Computed values

[DFT (LDA)] AgCu₃O₂ [Cmce], biaxially strained by +2% in the (001) plane, cell otherwise fixed: calculated smallest valence-to-conduction band gap at the same k-point = 0.605 eV
[DFT-PBE] ordered Cd₀.₅Zn₀.₅S [P3m1]: calculated smallest valence-to-conduction band gap at the same k-point = 1.270 eV
[GW (G0W0@PBE)] GaAlAsSb [R3m]: calculated smallest valence-to-conduction band gap at the same k-point = 0.958 eV
[r2SCANh] GeCO₄ [Cc]: calculated smallest valence-to-conduction band gap at the same k-point = 5.236 eV
[HSE06@PBE] cubic LaAlO3 [Pm-3m], -0.8% biaxial strain in the (001) plane: calculated smallest valence-to-conduction band gap at the same k-point = 5.250 eV [expt.: unstrained LaAlO3 (R-3c): band gap 5.6 eV (single crystal, optical measurement)]
[GW (G0W0@PBE)] c-hafnium dioxide: calculated smallest valence-to-conduction band gap at the same k-point = 5.082 eV [expt.: HfO2 (monoclinic, P21/c): smallest direct gap 5.61 eV (powder, 300 K, diffuse reflectance)]
[PBE0@PBE] InGaSe2 [R3m], -2.4% biaxial strain in the (0001) plane, other dimensions held: calculated smallest valence-to-conduction band gap at the same k-point = 1.880 eV
[PBE0@PBE] Cs₂InBiBrCl₅ [I4mm], ε_[001] = -2.25%, uniaxial: calculated smallest valence-to-conduction band gap at the same k-point = 2.391 eV
[HSE06@PBE] BaAl₂ZrO₆ [R32]: calculated smallest valence-to-conduction band gap at the same k-point = 4.988 eV
[DFT-HSE06] CdPbO₂ [P4mm] (remark: doubtful: the step to a band edge, which was taken from another method's bands, may not hold here): calculated smallest valence-to-conduction band gap at the same k-point = 1.233 eV
[DFT-PBE] ordered CaZr₀.₅Hf₀.₅O₃ [P4/mmm]: calculated smallest valence-to-conduction band gap at the same k-point = 3.740 eV
[DFT-PBEsol] GeSiO4 [Cmmm], +2% uniaxial strain along [001], other dimensions held: calculated smallest valence-to-conduction band gap at the same k-point = 2.548 eV
[DFT (LDA)] ScBaPI₂ [P6̄m2], pressurized to 6 GPa: calculated smallest valence-to-conduction band gap at the same k-point = 0.528 eV
[DFT-PBEsol] CdAs2O6 [P-31m]: calculated smallest valence-to-conduction band gap at the same k-point = 2.478 eV
[rSCAN] ordered Sn₀.₅Si₀.₅C [P6̄m2]: calculated smallest valence-to-conduction band gap at the same k-point = 0.826 eV
[HSE06@PBE] zero-dimensional perovskite Cs₄PbI₆: calculated smallest valence-to-conduction band gap at the same k-point = 4.212 eV [expt.: optical gap 3.38 eV (optical absorption)]
[r2SCAN+rVV10] Mo3WSe8 [Pmm2], +1.5% biaxial strain in the (010) plane: calculated smallest valence-to-conduction band gap at the same k-point = 1.265 eV
[revPBE] BaSrF2I2 [R-3m]: calculated smallest valence-to-conduction band gap at the same k-point = 2.750 eV
[PW91] ordered Hg₀.₂₅Zn₀.₇₅S [P3m1]: calculated smallest valence-to-conduction band gap at the same k-point = 0.775 eV
[DFT-PBEsol] Sr2AlNbO6 [P4/mmm], on the lattice of Sr2ScNbO6: calculated smallest valence-to-conduction band gap at the same k-point = 1.354 eV
[GW (G0W0@PBEsol)] Na2Ca2AsSb [P4mm]: calculated smallest valence-to-conduction band gap at the same k-point = 1.765 eV
[HSE06@PBE] Na₂PtH₆ [Fm3̄m]: calculated smallest valence-to-conduction band gap at the same k-point = 5.300 eV
[HSE06@PBE] 4H-carborundum [P6₃mc]: calculated smallest valence-to-conduction band gap at the same k-point = 4.421 eV [expt.: SiC (3C, F-43m): smallest direct gap 6.0 eV (298 K)]
[GW (G0W0@PBEsol)] AlInN2 [R-3m]: calculated smallest valence-to-conduction band gap at the same k-point = 3.262 eV [expt.: Al0.5In0.5N (alloy, wurtzite, P63mc): optical gap 2.56 eV (film, sputtered on sapphire, degenerate n-type 10^20-10^21 cm-3, Burstein-Moss shifted)]